Simulation summary

Experiment gives Na2Ta4O11 (R-3c) a = 6.208, c = 36.659 Å (hexagonal). HSE06+D3 predicts that Na2Ta4O11 (R-3c) has a lattice parameter a of 6.157 Å and a unit-cell edge length c of 36.406 Å.
As measured, K3B6O10Cl (R3m) has a = 10.062, c = 8.836 Å (293 K, diffraction). PBE+D3 predicts that KBOC (R3m) has a lattice parameter a of 10.110 Å and a unit-cell edge length c of 8.893 Å.
HSE06, corrected for spin-orbit coupling gives trirutile cobalt tantalate an E_f of -2.66 eV atom⁻¹.
Experiment gives Th2S3 (Pnma) a = 10.99, b = 3.96, c = 10.85 Å (diffraction, on the paper's own axes). RPBE gives Th2S3 (Pnma) a lattice parameter a of 10.929 Å, a lattice constant b of 3.950 Å and a unit-cell edge length c of 11.049 Å.
Experimentally, WB (I41/amd) has a bulk modulus of 381 GPa (powder, radial X-ray diffraction in a diamond anvil cell to 36 GPa). PET-OMAD, Reuss's bound at 300 K, on a structure that the potential relaxed and DFT didn't predicts that α-tungsten monoboride has a bulk modulus of 299 GPa.
In experiments on OsSi (P213), the volume is 13.22 Å³/atom (diffraction). vdW-DF3-opt2 predicts that B20 osmium monosilicide has a mean atomic volume of 13.6 Å³ per atom.
Experiment gives P4S3 (Pnma) a volume of 24.29 Å³/atom (diffraction). BEEF-vdW gives α-P4S3 (Pnma) a mean atomic volume of 30.3 Å³ per atom.
LAK predicts that In2Na2GeSe6 (Cc) has an E_f of -0.86 eV atom⁻¹.